r2SCAN+rVV10 gives trigonal CsSn6Te8 in P-3 a magnetic moment per atom of 0.00 μB/atom.
r2SCAN meta-GGA predicts that LiInSi2O6 clinopyroxene has a magnetic moment per atom of 0.00 μB/atom.
r2SCAN+rVV10 predicts that beta-NaFeO2-type zinc germanium nitride has a G of 103 GPa and a Young's modulus E of 262 GPa.
AMSET without the carriers' screening of phonons (r2SCAN's bands fitted to HSE06's, with spin-orbit coupling) predicts that ScNbNi2Ge2 in R3m has a relative contribution of polar optical phonons to hole scattering in the pure crystal at 600 K of 83 %, a p-type power factor anisotropy at 600 K (AMSET, best-axis peak over worst-axis value at the same doping) of 5.7, a p-type PF_max (AMSET, best axis, 600 K) of 75.0 μW/(cm K²), an AMSET-predicted p-type electrical conductivity at a carrier density of 10¹⁹ cm⁻³ and T = 600 K of 37 S/cm and an AMSET-calculated mobility at 600 K for a hole concentration of 10¹⁹ cm⁻³ of 23 cm²/(V s).
r2SCAN meta-GGA predicts that beta-tin in I4_1/amd has an atomic volume of 27.6 Å^3/atom. In experiments on it, the volume is 27.06 Å³/atom (298 K, diffraction).
r2SCAN meta-GGA predicts that tetragonal Mg3AlSbO7 in I4mm has a theoretical E_g of 2.63 eV.
Boltzmann equation in r2SCAN+rVV10 predicts that monoclinic Pr3GaTe2 in C2/m (temperature: 300) (remark: without scattering by electrons; metallic, and in good metals electrons carry most of the heat; the lattice part leaves out scattering by electrons, so may be too high) has an average κ_lat (r2SCAN+vdW, 300 K) of 12.2 W/mK, a worst-direction phonon thermal conductivity k_ph at 300 K (Boltzmann transport, r2SCAN) of 11.15 W/mK and a lattice thermal conductivity anisotropy ratio κ_max/κ_min at 300 K (BTE, r2SCAN) of 1.19.
Meep, on r2SCAN with the gap of HSE06 predicts that monoclinic Bi2MgO4 in C2/m has an efficiency of one zone of a flat lens at a wavelength of 633 nm of 43 %.